Within r2SCAN+rVV10, PaCI3 [C2/m] is found to have an atomic volume of 32.8 Å³/atom.
Within HSE, CaWO4 [F-43m] is found to have an atomic volume of 32.6 Å³/atom. When CaWO4 (I41/a) is measured, the volume is 13.03 Å³/atom (diffraction).
CaMn2Sn2 [I4/mmm, no. 139] was studied in r²SCAN, where its atomic volume equals 23.7 Å³/atom.
Within GGA-PBE, BaMgTe2 [Pnma] is found to have an atomic volume of 37.4 Å³/atom.
Within optB86b-vdW, Li2Au2P2S6 [C2/m, no. 12] is found to have an atomic volume of 20.8 Å³/atom.
Rb2PdSb2 [Cmcm, no. 63] was studied in r²SCAN, where its atomic volume equals 36.2 Å³/atom.
MgCd2S3 [Cmc21, no. 36] was studied in r2SCAN+rVV10, where its atomic volume equals 24.1 Å³/atom.
MnSbF8 [Pbam] was studied in r2SCAN+U+rVV10, where its atomic volume equals 12.8 Å³/atom.
Within HSEsol, Na2Se2 (sodium diselenide) [P63/mmc, no. 194] is found to have an atomic volume of 24.8 Å³/atom.
Cu2S [R-3m] was studied in r2SCAN+rVV10, where its atomic volume equals 14.5 Å³/atom. In experiments on Cu2S (P43212), the volume is 15.02 Å³/atom (diffraction).
ZnHf(BO3)2 [R-3, no. 148] was studied in HSE, where its atomic volume equals 9.9 Å³/atom.
K2NaTi3Se8 [R-3m] was studied in r²SCAN, where its atomic volume equals 27.5 Å³/atom.
Within r2SCAN+rVV10, RbLuMg2Se4 [R-3m, no. 166] is found to have an atomic volume of 27.7 Å³/atom.
Within GGA-PBE, InCr5Te8 [C2/m, no. 12] is found to have an atomic volume of 26.6 Å³/atom.
GdLuS3 [Cmcm, no. 63] was studied in r2SCAN+rVV10, where its atomic volume equals 22.0 Å³/atom.
Within r2SCAN+U, CoCr5O9 [P-1, no. 2] is found to have an atomic volume of 9.5 Å³/atom.
Within HSE06+D3, Ag2TiSe3 [Fmm2, no. 42] is found to have an atomic volume of 26.4 Å³/atom.
EuTl3 [C2/m, no. 12] was studied in r²SCAN, where its atomic volume equals 29.7 Å³/atom. When EuTl3 (Pm-3m) is measured, the volume is 26.26 Å³/atom (diffraction).
Within r2SCAN+rVV10, Ba2SbBSe5 [C2, no. 5] is found to have an atomic volume of 31.5 Å³/atom.
RbLiZn3O4 [Cm, no. 8] was studied in r2SCANh, where its atomic volume equals 12.5 Å³/atom.
CsCuI3 [I4/mmm, no. 139] was studied in r²SCAN, where its atomic volume equals 39.2 Å³/atom.
ordered Hg0.5Zn0.5Po [P41212, no. 92] (no spin) was studied in r2SCAN+rVV10, where its atomic volume equals 36.1 Å³/atom.
Within r2SCAN+rVV10, LaI2 (lanthanum diiodide) [P-3m1, no. 164] is found to have an atomic volume of 40.1 Å³/atom. Measurements on LaI2 (I4/mmm) find a volume of 35.81 Å³/atom (diffraction).
Within r²SCAN, AuVS2 [P63/mmc, no. 194] (no spin) is found to have an atomic volume of 16.9 Å³/atom. In the lab, AuVS2 (P63/mmc) shows a volume of 16.49 Å³/atom (diffraction).
NaTiO(BO3) [P-6c2] was studied in r²SCAN, where its atomic volume equals 11.4 Å³/atom.
Within r²SCAN, NdMn4Al8 [I4/mmm, no. 139] is found to have an atomic volume of 15.9 Å³/atom.
Within r²SCAN, CsLiCdTe2 [I-4m2, no. 119] is found to have an atomic volume of 34.6 Å³/atom.
Within r2SCAN+U, Fe4MoO8 [P63mc, no. 186] is found to have an atomic volume of 11.1 Å³/atom.
Within GGA-PBE, LiAgF6 [Fm-3m] is found to have an atomic volume of 15.8 Å³/atom.
Within r²SCAN, Cs4Mg3F10 [I4/mmm, no. 139] is found to have an atomic volume of 16.2 Å³/atom. When Cs4Mg3F10 (Cmce) is measured, the volume is 17.97 Å³/atom (293 K, diffraction).
Within r²SCAN, ThZrO4 [P21/c, no. 14] is found to have an atomic volume of 13.2 Å³/atom.
Cs2AgAuO2 [Imm2, no. 44] was studied in r²SCAN, where its atomic volume equals 27.1 Å³/atom.